DFT results

When orthorhombic La4Bi2S9 [Pnma] is calculated with HSE, the calculated band-gap energy is 1.70 eV. We ran r²SCAN on tetragonal CsRbRe2O8 [I-4] and found that its calculated band-gap energy is 4.78 eV. We ran optB86b-vdW on rhombohedral YGeTe3 [R-3] and found that its calculated band-gap energy is 0.64 eV. When monoclinic BaBr2Cl4 [C2/m] is calculated with HSE, the calculated band-gap energy is 2.71 eV. When orthorhombic CsSnBr3 [Pnma] is calculated with G0W0 with spin-orbit coupling, the calculated band-gap energy is 1.54 eV. Experiment gives NbSbO4 (Pna21) a band gap of 3.1 eV (powder, diffuse reflectance). When monoclinic NbSbO4 [Cc] is calculated with G0W0 with spin-orbit coupling, the calculated band-gap energy is 4.23 eV. We ran HSE on NbBrCl3 [C2/m] and found that its calculated band-gap energy is 2.03 eV. We ran HSE on cubic beryllium arsenide (Be3As2) [Pn-3m] and found that its calculated band-gap energy is 0.58 eV.